DFT results

BeSiBN₃ in C222, No. 21
functional: r2SCAN meta-GGA
bulk modulus B: 286 GPa

Au₂IrWSe₆ in Pm, No. 6
functional: r2SCAN+rVV10
net spin moment: 0.00 μB per atom

MnTh₂N₄ in I4/mmm, No. 139, (114) facet
functional: r2SCAN meta-GGA
specific surface energy: 1.69 J m-2

Nb₄Cr₃Cu₃ in P4/nmm, No. 129
functional: r2SCAN meta-GGA
enthalpy of formation: 0.07 eV per atom

CrRuO₅ in Pnma, No. 62
functional: r2SCAN+rVV10
max. atomic moment: 0.55 μ_B
μ_0M_s: 0.00 T
magnitude of the spin polarization at the Fermi level: 0.00 %
lowest energy among non-FM spin configurations, referenced to FM: -44 meV per magnetic atom

Fe₂O₃ in C2/m, No. 12
functional: r2SCAN+U+rVV10
max. atomic moment: 3.79 μ_B
μ_0M_s: 0.00 T
lowest energy among non-FM spin configurations, referenced to FM: -200 meV per magnetic atom
lab value: Fe2O3 (R-3c): ordered moment 4.22 μB (for Fe); Fe2O3 (maghemite): saturation magnetisation 0.535 T

MnGeTe₃ in C2/m, No. 12
functional: r2SCAN meta-GGA
bulk modulus B: 22 GPa

KBaZnInO₄ in I4̄, No. 82
functional: r2SCANh
enthalpy of formation: -1.94 eV per atom